1. InAlBP3 (No. 44): MACE-MPA-0 (machine-learned potential) formation energy -0.14 eV per atom
2. Ti4MoRu3 (No. 123): rSCAN (remark: doubtful: it includes the strain energy of another functional's geometry) formation energy -0.65 eV per atom
3. IrAg (No. 221): hybrid DFT (HSE06) formation energy 0.97 eV per atom
4. KTlCl2 (No. 166): hybrid DFT (HSE06) bulk modulus 18 GPa
5. PdAu2Fe4 (No. 65): MS-B86bl calculated band gap 0.00 eV
6. Re3P (No. 82): hybrid DFT (HSE06) (remark: doubtful: it includes the strain energy of another functional's geometry) formation energy -0.10 eV per atom
7. PdSn (No. 62), ε_[100] = +0.75%, uniaxial: DFT (r2SCAN) lattice constant a 6.196 Å, lattice constant b 3.890 Å, lattice constant c 6.485 Å, density 9.567 g/cm³, mean distance to the nearest neighbour 2.670 Å, shortest distance from Sn to its first shell of neighbours 2.670 Å [expt.: PdSn (Pnma): a = 6.13, b = 3.87, c = 6.32 Å (diffraction, on the paper's own axes)]
8. RbAuC2 (No. 131): DFT (r2SCAN) elastic constant C11 208.7 GPa, elastic constant C12 2.61 GPa, elastic constant C13 6.37 GPa, elastic constant C33 14.57 GPa, elastic constant C44 1.06 GPa